Calculated properties

At the DFT (r2SCAN) level, a 2D slab of AlCl3 (+2% biaxial strain in its plane) shows a theoretical direct band gap of 6.348 eV.

According to GW (G0W0@PBE), orthorhombic BaTiO3 (+3% biaxial strain in the (001) plane) has a theoretical direct band gap of 3.931 eV. In experiments on unstrained BaTiO3 (P4mm), the smallest direct gap is 3.05 eV (298 K, optical absorption).

At the hybrid DFT (HSE06) level, ordered Sc0.5In0.5N (P4/mmm, No. 123) (-1% uniaxial strain along [100]) shows a theoretical direct band gap of 2.085 eV.

According to PBE0@PBE, Ga2AlSb3 (I-4m2, No. 119) has a theoretical direct band gap of 1.566 eV.

According to r2SCAN+rVV10, Sn3S2Se4 (C2/m, No. 12) (+1.5% biaxial strain in the (100) plane, other dimensions held) has a theoretical direct band gap of 0.908 eV.

At the TASK level, wurtzite GaP (P63mc, No. 186) (+1% uniaxial strain along [1-100]) shows a theoretical direct band gap of 2.228 eV. In the lab, GaP (P63mc) shows a band gap of 2.19 eV (nanostructure, film, 10 K, photoluminescence excitation).

At the DFT (r2SCAN) level, SrPbZrHfO6 (Pm) shows a theoretical direct band gap of 3.760 eV.

According to DFT (PBEsol), HfZr2SiO8 (P-42m, No. 111) (at 7.5 GPa) has a theoretical direct band gap of 3.981 eV.